Computed values

BeAg2GeS4 (I-4, tetragonal) | PET-MAD-S 1.6 (machine-learned potential) | formation enthalpy: -0.57 eV atom⁻¹
tetragonal Ru$_3$CuAl$_4$ (P4/mmm) | PET-OMAD-S (machine-learned potential) (remark: without LO-TO splitting) | maximum zone-center phonon frequency (no LO-TO splitting): 362 cm⁻¹
TiZrMo4 (F-43m) | PBEsol | average volume per atom: 17.1 Å³/atom
rock-salt TiC (Fm$\bar{3}$m), +1.5% [110] uniaxial strain | MEAM (force field) | strain energy E$_s$: 2.606 meV atom⁻¹ | tension-positive uniaxial stress: 5.081 GPa
Mg3SSeTe (Cm, monoclinic) | r2SCANh | computed bandgap: 3.09 eV
tetragonal LiNi$_2$P$_2$ (I4/mmm), +3% equibiaxial strain in (001) | HSE06 | average volume per atom: 13.1 Å³/atom [measured: unstrained LiNi2P2 (I4/mmm): volume 13.04 Å³/atom (diffraction)]
tetragonal CsScO$_2$ (P4/nmm) | LAK (remark: doubtful) | reciprocal of the direction-averaged inverse hole effective mass: 2.836 m_0
orthorhombic Hf$_2$RuSi$_2$ (Immm) | PBEsol | elastic Debye temperature θ$_D$: 414.9 K
tetragonal Li$_2$GaBSe$_4$ (I$\bar{4}$), at the lattice parameters of Li$_2$GaBS$_4$ | PBEsol (remark: without LO-TO splitting) | maximum zone-center phonon frequency (no LO-TO splitting): 657 cm⁻¹
SrLaPt4 (C2/m) | r²SCAN | N(E) within ~0.4 eV of E$_F$: 0.609 states/eV per atom | highest zone-center phonon frequency of the computed cell: 195.1 cm⁻¹
tetragonal Hf$_2$MnAu (P4/mmm) | HSE12s (remark: without LO-TO splitting) | maximum zone-center phonon frequency (no LO-TO splitting): 241 cm⁻¹
cubic La$_2$CdSi (Fm$\bar{3}$m) | r²SCAN | average volume per atom: 27.6 Å³/atom
rhombohedral Ga$_3$Al$_3$B$_2$As$_8$ (R3m), at the lattice parameters of Ga$_3$Al$_3$B$_2$P$_8$ | r²SCAN | average nearest-neighbour interatomic distance: 2.233 angstrom | mean first-shell distance at the As site: 2.285 angstrom
cubic TeN$_2$ (Fd$\bar{3}$m) | r²SCAN (remark: doubtful; without LO-TO splitting) | maximum zone-center phonon frequency (no LO-TO splitting): 1164 cm⁻¹
Pd5AgS (P4/mmm) | HSE06 | frequency of the lowest Γ-point optical mode (negative values denote imaginary frequencies): 66.26 cm⁻¹
BaCd2Pb3S6 (C2/m) | r²SCAN | electron effective mass m*: 0.26 m_0